First-principles data

Q: What does DFT (r2SCAN) give for BaLu2O4 (Cmcm)?
A: The density is 8.66 g/cm³, the energy above competing phases is 45 meV/atom and the cohesive energy is 6.64 eV/atom.

Task: estimate the DFT (r2SCAN) result for the (121) surface of Mn2Ga3 (P4/m) (remark: on (121), O next to Ga and Mn, H to Mn).
Answer: energy of H2O's fragments side by side in r2SCAN -0.61 eV

Task: estimate the r²SCAN+rVV10 result for Cl1 Cu3 O1 (P2₁3).
Answer: formation energy -0.31 eV per atom

Q: What does DFT (r2SCAN) give for Ba9 O17 Sn4 (I-4)?
A: The density is 6.54 g/cm³, the energy above competing phases is 13 meV/atom and the cohesive energy is 5.26 eV/atom.

Task: estimate the r²SCANh result for Ge1 K2 Mg1 (Cmcm).
Answer: volume 34.9 Å³ per atom

Q: What does r²SCAN+rVV10 give for Mg11 Se12 Zn1 (P3m1)?
A: The volume is 20.1 Å³ per atom.

Q: What does DFT (r2SCAN) give for SbB4As3O16 (P-4)?
A: The density is 3.77 g/cm³, the energy above competing phases is 51 meV/atom and the cohesive energy is 5.19 eV/atom.

Q: What does hybrid DFT (HSE06) give for B1 Cu1 S2 (I-42d)?
A: The calculated band gap is 2.74 eV.
Experimentally, it has an optical gap of 3.61 eV (at an unstated temperature, by diffuse reflectance, on a powder).

Q: What does DFT (PBEsol) give for C3 Ce2 Mn2 (C2/m)?
A: The bulk modulus is 159 GPa.

Task: estimate the DFT (r2SCAN) result for a (130)-oriented Cd2 O5 Zn3 surface (Pna2₁).
Answer: surface energy 1.04 J/m²

Q: What does DFT (r2SCAN) give for Ho1 P2 Rh2 (P4/nmm)?
A: The density is 9.13 g/cm³, the energy above competing phases is 67 meV/atom and the states at Fermi level is 0.43 per eV per atom.

Q: What does DFT (r2SCAN) give for Ni1 Y2 (P3m1)?
A: The bulk modulus is 56 GPa.

Q: What does DFT (r2SCAN) give for a (111)-oriented pyrochlore Pb₂Os₂O₇ surface?
A: The work function is 4.29 eV.

Q: What does r²SCAN+D4 give for S1 Ta9 (P4/nmm)?
A: The density is 15.54 g/cm³, the energy above competing phases is 22 meV/atom and the states at Fermi level is 0.98 per eV per atom.

Q: What does DFT (r2SCAN) give for the neutral O vacancy in La1 Mn1 O6 Ti2 (P4₂/nmc) (O-rich conditions)?
A: The formation energy is 6.13 eV.

Task: estimate the a learned potential, on slabs that it relaxed and DFT didn't result for Co4 Nb1 Zn4 (I4/mmm).
Answer: mean surface energy of the equilibrium shape, from slabs that a learned potential relaxed and DFT didn't 1.79 J/m², share of the equilibrium shape on its main form of face, from slabs that a learned potential relaxed and DFT didn't 43 %, flatness of the equilibrium shape, from slabs that a learned potential relaxed and DFT didn't 1, elongation of the equilibrium shape, from slabs that a learned potential relaxed and DFT didn't 1.22 and sphericity of the equilibrium shape, from slabs that a learned potential relaxed and DFT didn't 0.93